We ran HSE06 on ThOI2 (C2/m, no. 12) and found that its calculated lowest direct bandgap is 3.47 eV. When GaAs:Ge ([Ge] = 2×10¹³ cm⁻³, ε = +0.315%) is calculated with VASP (r2SCAN) (remark: the next with an even envelope), the energy separation to the next level is 12.9 meV. We ran r2SCAN+rVV10 on Rb3TlAs2 (Ibam, no. 72) and found that its net magnetization is 0.0 μB per atom. When Zr2Pb2B (P-3m1, no. 164) is calculated with r2SCAN, the cell volume per atom is 22 Å³/atom. When Si(111) terminated with 2/3 H and 1/3 SiH3 is calculated with PBEsol (remark: counted from the hydrogen-terminated face), the induced surface stress is 0.0616 N/m. We ran r2SCAN on the (101) face of BaMgPt (Pnma, no. 62) and found that its surface energy per unit area is 0.5 J/m². When a +1% strained surface of H2N–Si–O–Si(O)(O)–CCH dimers is calculated with VASP (PBE, initial state), the O(1s) core-electron binding energy shift is -0.32 eV and the Si 2p XPS shift of the right-hand atom is 1.65 eV. We ran r2SCAN on magnesium aluminate spinel (Fd-3m, no. 227) and found that its G is 107 GPa and its Young modulus is 272 GPa. In experiments on it, the shear modulus is 108.5 GPa (spinel, 298 K, isotropic average) and the Young's modulus is 280 GPa (ceramic, 298 K, extrapolated to zero porosity). When zirconium silicon telluride (ZrSiTe) (I4/mmm, no. 139) is calculated with r2SCAN+rVV10, the net magnetization is 0.0 μB per atom. When NaAgSc2O4 (P-3m1, no. 164) is calculated with HSE06, the net magnetization is 0.0 μB per atom. We ran r2SCAN on Pr3Pd6Ga2 (Fmm2, no. 42) (remark: 4f levels left out) and found that its calculated energy gap is 0.0 eV. We ran HSE06 on ZnB2O4 (I-4) and found that its calculated energy gap is 7.0 eV. When Al2(SeO3)3 (P63/m) is calculated with G0W0@r2SCAN, the calculated smallest vertical QP gap minus fundamental QP gap (G₀W₀ without e–h interaction) is 0.02 eV. We ran PBEsol, at the excited state's structure on CaP3O8F (P21) and found that its depth of the Ce³⁺ 5d level below the conduction band minimum is 0.65 eV. When SiC: 4H-SiC with 3 H added and 1 Si removed, in charge state +1, structure d26e47 is calculated with our DFT code (PBEsol), the total energy change from the initial state is -9.32 eV. When zinc tungstate (ZnWO4) (P2/c, no. 13) is calculated with r2SCAN, the net magnetization is 0.0 μB per atom. We ran our DFT code (PBE-D3) on HF in the presence of formic acid at 15000 Pa and 280 °C (remark: the pressure is the additive's, beside 1,000 Pa of HF) and found that its additive-assisted fraction of the nitride etch rate is 0.92, its saddle-point energy on oxide with the helper molecule is 0.03 eV, its log10 of the nitride removal rate by etching (nm/min) is 0.75 and its log₁₀ S (selectivity for nitride) is 3.72. When ZrMnAs (P-62m) is calculated with r2SCAN, the formation energy of the most stable exchange antisite pair is 1.75 eV. When Zr3Al5Sn2 (Cmmm) is calculated with r2SCAN, the cell volume per atom is 20 Å³/atom. When tetragonal BaCu2S2 is calculated with r2SCAN, the cell volume per atom is 19 Å³/atom. As measured, BaCu2S2 (Pnma) has a volume of 19.51 Å³/atom (diffraction). When Si: silicon with 1 Al, 1 Si and 1 H added, in charge state +2, structure c7b8d5 is calculated with our DFT code (PBEsol), the total energy change from the initial state is -0.68 eV. When Cd displaced from its lattice site in GaP at −1.5% strain is calculated with VASP (LDA), the minimum kinetic energy an atom needs to be displaced from its lattice site is 10.2 eV, the critical electron energy for knock-on displacement is 380 keV, the formation energy E_f of the Frenkel pair is 4.48 eV and the relaxation volume per defect pair is -8.14 Å3. We ran r2SCAN+U on Pb2CoNbO6 (I4mm, no. 107) and found that its heat of formation is -1.9 eV atom⁻¹. When H_i in HfNiGa2 (I4mm, no. 107) is calculated with r2SCAN, the binding energy of an extra hydrogen atom to the host lattice is -0.19 eV, the relaxation volume of one H interstitial is 2.9 Å3 and the net cell magnetic moment change ΔM for one added H atom is 0.00 Bohr magnetons.